TiSnO4 (space group Pnc2, no. 30) was studied in LDA (remark: doubtful: it includes the strain energy of another functional's geometry), where its formation enthalpy equals -2.7 eV atom⁻¹. Within r2SCAN, AlBN2 (space group R3m) (+2% biaxial strain in the (0001) plane) is found to have a calculated VBM–CBM gap of 3.8 eV. ordered SnS0.6Se1.4 (space group Cm, no. 8) (under biaxial strain of +2.4% in the (010) plane) was studied in PBE+D3(BJ), where its cell volume per atom equals 26 Å³/atom. Y2BiAlO6 (space group Fm-3m, no. 225) (at 20 GPa) was studied in PBE, where its cell volume per atom equals 12 Å³/atom. Within r2SCAN, TiNb3Co8 (space group P-4m2, no. 115) is found to have a density of states within about 0.4 eV of the Fermi energy of 1.367 states/eV per atom. Zr2NbN3 (space group Fmmm) was studied in TPSS, where its calculated VBM–CBM gap equals 0.0 eV. GeSc4Te7 (space group P-3m1, no. 164) (biaxially strained by +1.6% in the (0001) plane, cell otherwise fixed) was studied in LAK, where its directionally averaged hole effective mass (harmonic mean) equals 0.466 m0. Within PBE, TiCrCSi (space group R3m, no. 160) (at 6 GPa) is found to have a calculated VBM–CBM gap of 0.0 eV. Within LDA, HfO2 (space group Pca2_1, no. 29) (under biaxial strain of +2% in the (001) plane) is found to have a calculated VBM–CBM gap of 4.2 eV. Experiment gives unstrained HfO2 (phase not stated) a band gap of 5.68 eV. Within PBE+U, LaCuOS (space group P4/nmm, no. 129) (under biaxial strain of +1.5% in the (110) plane) is found to have a cell volume per atom of 18 Å³/atom. In experiments on unstrained LaCuOS (P4/nmm), the volume is 17.00 Å³/atom (diffraction). Within AM05, ordered Ga0.5Al0.5As (space group P3m1, no. 156) is found to have a cell volume per atom of 23 Å³/atom. ScPb2BiO6 (space group Fm-3m, no. 225) (in the unit cell of ScPb2TaO6) was studied in HSE06, where its calculated Eg^dir equals 3.714 eV. Within r2SCAN, an isolated sheet of SnSb2Te4 is found to have an electron affinity (EA) of 4.2 eV. Within PBE, an isolated sheet of SnBiSbTe4 is found to have a calculated Eg^dir of 0.837 eV. rock-salt ZrN (space group Fm-3m, no. 225) (under biaxial strain of -0.75% in the (001) plane) was studied in r2SCAN, where its density of states within about 0.2 eV of the Fermi energy equals 0.320 states/eV per atom, its Fermi velocity averaged over the Fermi surface equals 10.51 10⁵ m/s, its energy difference ΔE with respect to the unstrained lattice equals 2.829 meV per atom and its half-trace of the in-plane stress tensor (compression negative) equals -4.910 GPa. ScB5N6 (space group R32, no. 155) was studied in HSE06, where its calculated VBM–CBM gap equals 3.7 eV.